Calculations on Ca2IrRhSi2 [P2_1/m, No. 11] with r2SCAN yield a volume of 19.6 Å³ per atom.

With optB86b-vdW, we obtain for Y6NiSiGe [P-6] a volume of 24.2 Å³ per atom.

Calculations on Pt2Ni5 [I4/mmm, No. 139] with SevenNet-l3i5 (machine-learned potential) yield a volume of 12.8 Å³ per atom.

With r2SCAN, we obtain for In5P4Sb [Cm] a volume of 27.4 Å³ per atom.

Calculations on Nb3WC4 [Fmm2, No. 42] with r2SCAN yield a volume of 11.3 Å³ per atom.

Calculations on Fe2NiGa [F-43m] with SevenNet-0 (machine-learned potential) yield a volume of 11.9 Å³ per atom. Experimentally, Fe2NiGa (Fm-3m) has a volume of 12.07 Å³/atom (diffraction).

Calculations on K4Pd2TeSe3 [Cm] with MACE-MPA-0 (machine-learned potential) yield a volume of 30.4 Å³ per atom.

Calculations on SrCaZr2N4 [Imma, No. 74] with r2SCAN yield a volume of 13.9 Å³ per atom.

With HSE06, we obtain for Cs4F3Br [Pmmm] a volume of 34.0 Å³ per atom.

With PBEsol, we obtain for SrAu2Sn2 [P21/m] a volume of 24.6 Å³ per atom.

Calculations on strontium indate [Fd-3m, No. 227] with PBEsol yield a volume of 15.1 Å³ per atom. When SrIn2O4 (Pnma) is measured, the volume is 13.10 Å³/atom (diffraction).

With WC, we obtain for K2TeCl4I2 [I4/mmm, No. 139] a volume of 33.8 Å³ per atom.

Calculations on Co2RhAg2Al5 [Amm2, No. 38] with r2SCAN yield a volume of 14.4 Å³ per atom.

Calculations on HfZr2TiN4 [P4mm, No. 99] with PBEsol yield a volume of 11.2 Å³ per atom.

With PBEsol, we obtain for RhAsTe [P2_1/c, No. 14] a volume of 20.1 Å³ per atom.

Calculations on HfTi3Mn2 [P4/mmm, No. 123] with PET-OMat-S (machine-learned potential) yield a volume of 15.4 Å³ per atom.